First-principles data

When Ge3Se4 in P212121 is calculated with r2SCAN+rVV10, the bulk modulus is 28 GPa.

When NaMgF3 (sodium magnesium fluoride) in Cmcm is calculated with r2SCAN, the bulk modulus is 72 GPa. Experimentally, it has a bulk modulus of 54 GPa (powder, high-pressure XRD equation of state extrapolated to zero pressure).

We ran r2SCAN+rVV10 on (SOF3)(PF6) in Pnma and found that its bulk modulus is 20 GPa.

When K4P2O6·4H2O in P21/c is calculated with r2SCAN+rVV10, the bulk modulus is 30 GPa.